Simulation summary

optB88-vdW gives Li2ZnSnS4 (space group I-4, tetragonal) (remark: doubtful: it includes the strain energy of another functional's geometry) a formation energy from the elements of -1.07 eV atom⁻¹.

SevenNet-0 (machine-learned potential) predicts that BAlN2 (space group P-4m2, tetragonal) has a formation energy from the elements of -1.03 eV atom⁻¹.

SevenNet-l3i5 (machine-learned potential) gives LuScTi2O7 (space group C2/m, monoclinic) a K_0 of 131 GPa.

PBEsol gives MgZrRuSn (space group F-43m, cubic) an average volume per atom of 18.1 Å3/atom.

PBEsol gives GeSi2N4 (space group Pm, monoclinic) (-1.5% [010] uniaxial strain) a longest Si bond length in the first coordination shell of 1.757 Å and an average Poisson strain of 0.292 %.

PBE predicts that CoNiTe2 (space group P-3m1, trigonal) (external pressure of 10 GPa) (remark: without LO-TO splitting) has a highest phonon wavenumber at q = 0 (without LO–TO splitting) of 253 cm^-1.

PBEsol gives LiBaGaP2 (space group I-4m2) (+1% uniaxial strain along [001]) an average Poisson strain of -0.215 %.

PBEsol predicts that TaW4 (space group C2/m, monoclinic) has a formation energy from the elements of -0.07 eV atom⁻¹.

PBEsol gives PdZnP4 (space group Pc) a conduction-band effective mass of 0.29 m0.

PBE gives Si3Ge5 (space group Cm) (+1.5% biaxial strain in the (001) plane) (remark: doubtful: the gap is so narrow that the bands may be crossed or inverted) a theoretical band gap E_g of 0.06 eV.

Experiment gives Ag2CO3 (P21/m) a band gap of 2.5 eV (monoclinic). GW (G₀W₀@PBEsol) predicts that Ag2CO3 (space group P21/m) has a theoretical band gap E_g of 1.80 eV.

PBE predicts that CuAu-ordered GaAlN2 has a K_0 of 182 GPa.

r2SCAN predicts that BVO4 (space group I-4, tetragonal) (external pressure of 4 GPa) has an average volume per atom of 11.8 Å3/atom.

LDA predicts that HgZnS2 (space group P3m1, trigonal) has a hole eff. mass (directional harmonic avg.) of 0.197 m0, a VRH shear modulus G of 19.08 GPa, an E_VRH of 52.68 GPa, a stiffness matrix element C11 of 91.04 GPa and a stiffness matrix element C12 of 58.35 GPa.

MACE-MPA-0 (machine-learned potential) gives Fe3RuPtNi (space group P3m1, trigonal) (remark: not the ground state) a K_0 of 194 GPa.

rev-vdW-DF2 gives SrZn2N2 (space group P2/m) (-0.8% uniaxial strain along [100]) an average volume per atom of 15.0 Å3/atom.

rigid-ion Morse (force field) gives Sr2TiSnO6 (space group Pmm2) (at 7.5 GPa) (remark: doubtful) an average volume per atom of 12.3 Å3/atom.

LDA gives Al2PAs (space group P3m1, trigonal) a unit cell dimension a of 3.911 Å, a c-axis length of 19.15 Å, a density of 3.139 g/cm³, a mean nearest-neighbour distance of 2.378 Å, a d_min(As–first shell) of 2.412 Å and a longest As bond length in the first coordination shell of 2.434 Å.

When unstrained FeSe (NiAs type, P63/mmc) is measured, a = 3.61, c = 5.87 Å (composition may deviate from nominal). When unstrained FeSe (hexagonal, P63/mmc) is measured, the density is 6.7 g/cm³ (298 K). PBE predicts that hexagonal FeSe (space group P6_3/mmc, hexagonal) (+1.5% biaxial strain parallel to (0001)) has a unit cell dimension a of 3.885 Å, a c-axis length of 4.981 Å, a density of 6.879 g/cm³, a mean nearest-neighbour distance of 2.528 Å, a d_min(Fe–first shell) of 2.490 Å and a longest Fe bond length in the first coordination shell of 2.565 Å.

MACE-MPA-0 (machine-learned potential) gives CuCrTiTe4 (space group Ima2) (remark: doubtful) a formation energy from the elements of -0.40 eV atom⁻¹.

PBE gives a 2D sheet of InS an electron affinity of 4.67 eV.

PBE+U predicts that Cr8Ag5O16 (space group P-1) has a unit cell dimension a of 6.045 Å, a unit-cell parameter b of 6.633 Å and a c-axis length of 10.34 Å.

Measurements on unstrained RbFeMo2O8 (P-3m1) find a = 5.69, c = 7.48 Å. LDA gives RbFeMo2O8 (space group P-3m1, trigonal) (-1.5% [1-100] uniaxial strain) a unit cell dimension a of 5.453 Å, a c-axis length of 7.091 Å, a density of 4.150 g/cm³, a mean nearest-neighbour distance of 1.855 Å, a d_min(O–first shell) of 1.729 Å and a longest O bond length in the first coordination shell of 1.836 Å.

LDA gives SnMgS2 (space group P-6m2, hexagonal) an average volume per atom of 27.4 Å3/atom.

PBEsol gives alpha-CuInSe2 (under +0.75% shear between [100] and [001]) a strain energy of 0.135 meV per atom.

HSE06@PBE gives Li2PtH4 (space group I4/mmm, tetragonal) a theoretical band gap E_g of 2.70 eV.

r2SCANh gives ScGaO3 (space group Pnma) (+1.5% uniaxial strain along [001]) a theoretical E_g (direct) of 5.563 eV.

PBE+D3(BJ) predicts that BaGe (space group Cmcm, orthorhombic) (-1% [100] uniaxial strain) has a DOS near E_F (about ±0.2 eV) of 0.332 states/eV per atom and a ⟨v_F⟩ of 3.976 10⁵ m/s.

SevenNet-l3i5+D3(BJ) (machine-learned potential) predicts that TiO2-II (-0.5% [001] uniaxial strain) has a lowest ω_opt(Γ) (< 0 if imaginary) of 130.4 cm^-1.

rev-vdW-DF2 gives MgSn5O6 (space group P4mm, tetragonal) (+1.5% biaxial strain parallel to (001)) a strain energy of 3.806 meV per atom and an average in-plane stress (tensile positive) of 2.357 GPa.

PBE predicts that LaYN2 (space group P-1, triclinic) has an average volume per atom of 16.7 Å3/atom.

CHGNet 0.3.0 (machine-learned potential) predicts that CSi2 (space group C2/m, monoclinic) (-1.6% biaxial strain parallel to (100)) has a strain energy of 3.990 meV per atom and an average in-plane stress (tensile positive) of -2.942 GPa.